DFT results

According to HSE06, NbBiO4 [#13] (remark: without LO-TO splitting) has a highest zone-center phonon of 761 cm-1. When NbBiO4 (Pnna) is measured, the highest zone-centre phonon is 894 cm⁻¹ (powder, Raman scattering at room temperature).
According to PBEsol, pyrite-type SiN2 (uniaxial strain ∥ [111]: +1%) (remark: without LO-TO splitting) has a highest zone-center phonon of 1018 cm-1.
According to r²SCAN, AlCuSe2 [#84] (+0.75% isotropic strain within the (001) plane) (remark: without LO-TO splitting) has a highest zone-center phonon of 435 cm-1.
At the PET-MAD-S 1.6 (machine-learned potential) level, TaNb2VC4 [#47] (remark: without LO-TO splitting) shows a highest zone-center phonon of 675 cm-1.
According to PBEsol, LuInRb2S4 [#10] (remark: without LO-TO splitting) has a highest zone-center phonon of 283 cm-1.
At the r²SCAN level, Al4InSbAs4 [#160] (+1% isotropic strain within the (11-20) plane) (remark: without LO-TO splitting) shows a highest zone-center phonon of 373 cm-1.
At the PBEsol level, LaZn3Ca2 [#123] (remark: without LO-TO splitting) shows a highest zone-center phonon of 170 cm-1.
At the MACE-MPA-0 (machine-learned potential) level, AlPt2Sc3 [#71] (-3% isotropic strain within the (001) plane) (remark: without LO-TO splitting) shows a highest zone-center phonon of 382 cm-1.
According to r²SCAN, PdCsBr3 [#12] (+1.5% isotropic strain within the (100) plane) (remark: without LO-TO splitting) has a highest zone-center phonon of 257 cm-1.
According to HSE06, tau-AlMn [#123] (uniaxial strain ∥ [100]: +0.5%) (remark: doubtful; without LO-TO splitting) has a highest zone-center phonon of 266 cm-1.
According to PBEsol, Mn2YSiP [#107] (remark: without LO-TO splitting) has a highest zone-center phonon of 400 cm-1.
At the PET-OMat-S (machine-learned potential) level, CuAuSrGe2 [#119] (+0.75% isotropic strain within the (001) plane) (remark: without LO-TO splitting) shows a highest zone-center phonon of 202 cm-1.
At the PBEsol level, BeMgGe2As4 [#82] (in the MgBeGe2P4 lattice) (remark: without LO-TO splitting) shows a highest zone-center phonon of 581 cm-1.
At the WC level, Cd2GeSe4 [#82] (remark: without LO-TO splitting) shows a highest zone-center phonon of 281 cm-1.
At the PBEsol level, RhNaCs2Cl6 [#225] (remark: without LO-TO splitting) shows a highest zone-center phonon of 318 cm-1.
At the PBEsol level, antiperovskite ZnMn3N [#221] (remark: without LO-TO splitting) shows a highest zone-center phonon of 654 cm-1.
According to r²SCAN, HfSnSi2O8 [#65] (remark: without LO-TO splitting) has a highest zone-center phonon of 872 cm-1.
According to PBEsol, Ta2PtCu3 [R-3m] (on the lattice of Ta2PtAl3) (remark: without LO-TO splitting) has a highest zone-center phonon of 303 cm-1.
At the PET-OMAD-S (machine-learned potential) level, SnTiS3Se [#12] (remark: without LO-TO splitting) shows a highest zone-center phonon of 340 cm-1.
At the LDA level, NiWTi2 [#225] (remark: without LO-TO splitting) shows a highest zone-center phonon of 285 cm-1.
At the SevenNet-l3i5 (machine-learned potential) level, LaAgO3 [R-3c] (remark: without LO-TO splitting) shows a highest zone-center phonon of 484 cm-1.
According to r²SCAN, Ti2Ba3O7 [#42] (P = 5 GPa) (remark: without LO-TO splitting) has a highest zone-center phonon of 638 cm-1.
According to PBEsol, CuAgGaBO4 [I-4] (remark: without LO-TO splitting) has a highest zone-center phonon of 865 cm-1.
According to r2SCAN+D3(BJ), ThOHI [#166] (remark: without LO-TO splitting) has a highest zone-center phonon of 1230 cm-1.
According to r²SCAN, Ga3In2NAs4 [#160] (remark: without LO-TO splitting) has a highest zone-center phonon of 581 cm-1.
According to BEEF-vdW, SnAg2Mg [#123] (remark: without LO-TO splitting) has a highest zone-center phonon of 209 cm-1.
At the r²SCAN level, AlCu2BSe4 [#82] (uniaxial strain ∥ [001]: -1.5%) (remark: without LO-TO splitting) shows a highest zone-center phonon of 541 cm-1.
According to EAM (force field), 2H-Ag (+1% isotropic strain within the (11-20) plane) (remark: without LO-TO splitting) has a highest zone-center phonon of 163 cm-1.
At the SevenNet-l3i5 (machine-learned potential) level, YLaCN2O2 [#156] (P = 20 GPa) (remark: without LO-TO splitting) shows a highest zone-center phonon of 2325 cm-1.
According to PBEsol, Al2GaN3 [#186] (P = 16 GPa) (remark: without LO-TO splitting) has a highest zone-center phonon of 902 cm-1.
At the r²SCAN level, Nb6As5P [#189] (remark: without LO-TO splitting) shows a highest zone-center phonon of 338 cm-1.
At the HSEsol level, W2InScN6 [#6] (-3% isotropic strain within the (100) plane) (remark: without LO-TO splitting) shows a highest zone-center phonon of 1032 cm-1.